Crystal; Space group; System; Functional; Remark; Result; expt.
Y3AlO6; R3, no. 146; uniaxial [11-20] strain of -2.4%; DFT (PBEsol); doubtful; hole conductivity effective mass (directional harmonic mean) 2.145 mₑ; -
WSSe; P-6m2, no. 187; -1% equibiaxial strain in (0001); PBE+D3(BJ); -; "hole conductivity effective mass (directional harmonic mean) 0.753 mₑ; E_strain 3.398 meV atom⁻¹; mean in-plane stress σ∥ (positive = tensile) -2.797 GPa"; -
Na3Li2F5; R-3m; -; DFT (PBE); doubtful; hole conductivity effective mass (directional harmonic mean) 3.175 mₑ; -
GeHf3O8; Cmmm, no. 65; -; DFT (PBE); -; hole conductivity effective mass (directional harmonic mean) 2.060 mₑ; -
YGaAl4N6; Cm, no. 8; (100) in-plane biaxial strain of +4.5%, no out-of-plane cell relaxation; DFT (PBE); -; hole conductivity effective mass (directional harmonic mean) 1.589 mₑ; -
Pb2AlTaO6; P4/mmm, no. 123; -; DFT (PBE); -; "hole conductivity effective mass (directional harmonic mean) 0.504 mₑ; G_VRH 102.0 GPa; isotropic Young's modulus in the Voigt–Reuss–Hill (VRH) scheme 256.0 GPa; C11 326.6 GPa; C12 105.9 GPa"; -
epsilon-GaTe; P-6m2, no. 187; -; PBE+D3(BJ); doubtful: the gap is so narrow that the bands may be inverted; hole conductivity effective mass (directional harmonic mean) 0.123 mₑ; GaTe (C2/m): hole mass = 0.6 m_e (single crystal, density-of-states mass from a fit to Hall data)
Bi4PO4I; C2/m, no. 12; -; DFT (r2SCAN); -; hole conductivity effective mass (directional harmonic mean) 0.728 mₑ; -
anatase-type SnO2; I41/amd, no. 141; -; vdW-DF; -; hole conductivity effective mass (directional harmonic mean) 4.572 mₑ; -
Bi2ScAlO6; P4/mmm, no. 123; at p = 4 GPa; DFT (r2SCAN); doubtful; hole conductivity effective mass (directional harmonic mean) 1.414 mₑ; -
S; P3121; -; SCAN; -; hole conductivity effective mass (directional harmonic mean) 0.802 mₑ; -
Li2TiWO6; R3; -; optB88-vdW; -; hole conductivity effective mass (directional harmonic mean) 1.942 mₑ; -